{"compound": "AlGa7Ca4O16", "space_group": "Pmn2_1", "method": "DFT (r2SCAN)", "hydrogenic donor binding energy [meV]": 30.5, "hydrogenic donor radius [Å]": 16.8, "static relative permittivity ε_r screening a point charge": 13.9}
{"compound": "Ge2SeS3", "space_group": "P4_2/nmc", "method": "r2SCAN+rVV10", "calculated minimum direct band gap [eV]": 1.51}
{"compound": "In3Ir2", "space_group": "P-3m1", "method": "r2SCAN+rVV10", "B_0 [GPa]": 156}
{"compound": "AlPS4", "space_group": "P-42c", "method": "hybrid DFT (HSE06)", "calculated minimum direct band gap [eV]": 4.11}
{"compound": "Pd3LaSe4", "space_group": "Pm-3n", "system": "neutral missing Se atom", "method": "DFT (r2SCAN)", "change in net magnetic moment per vacancy [μB]": 0.00}
{"compound": "Al4SbSiTe3", "space_group": "C2/m", "method": "DFT (r2SCAN)", "ε_elec from r2SCAN": 8.12}
{"compound": "Sr2IrVO6", "space_group": "I4/m", "method": "r2SCAN+U", "formation energy [eV per atom]": -2.44}
{"compound": "WCoP", "space_group": "Pnma", "system": "slab: large", "method": "RPBE", "remark": "−1.20 eV on another face", "RPBE-calculated oxygen adsorption energy ΔE_O* [eV]": -0.95}
{"compound": "strontium nickelate", "space_group": "Pnma", "method": "DFT (r2SCAN)", "mean surface energy of the equilibrium morphology [J m⁻²]": 0.95, "Wulff area ratio A_{hkl}/A_total for the dominant form [%]": 50, "Wulff shape flatness": 1.08, "elongation of the equilibrium morphology": 2.47, "ECS sphericity": 0.83, "5 nm particle formation energy [eV per atom]": -1.849}
{"compound": "KAgMgSnO4", "space_group": "P21/m", "method": "DFT (r2SCAN)", "mass density [g cm⁻³]": 5.50, "E_coh [eV per atom]": 4.30}
{"compound": "GaZn2Li4SbSe2S6", "space_group": "C2", "method": "DFT (r2SCAN)", "calculated minimum direct band gap [eV]": 1.55}
{"compound": "tin selenide", "space_group": "Pnma", "method": "r2SCAN+rVV10", "formation energy [eV per atom]": -0.45, "expt.": "SnSe (SOL-B): formation enthalpy = -22.6 kcal/mol (298 K)"}
{"compound": "Na3Ge3TaSi2O14", "space_group": "P1", "method": "derived from HSE06, and from the study of self-trapping (r2SCAN, with the carrier's self-interaction removed)", "calculated band-gap energy reduced by the depth of the small hole polaron level [eV]": 3.10}
{"compound": "Ni8Y3Ge8", "space_group": "I4/mmm", "method": "DFT (r2SCAN)", "mean atomic volume [Å3/atom]": 15.2}
{"compound": "Nb16Sr6NaCsO32", "space_group": "Pm", "system": "(001) surface", "method": "DFT (r2SCAN)", "E_surf [J m⁻²]": 0.29}
{"compound": "MnAl2O4 spinel", "space_group": "Fd-3m", "method": "r2SCAN+U", "modulus of rigidity [GPa]": 84, "E-modulus [GPa]": 222, "expt.": "shear modulus = 88.7 GPa (single crystal, Brillouin scattering)"}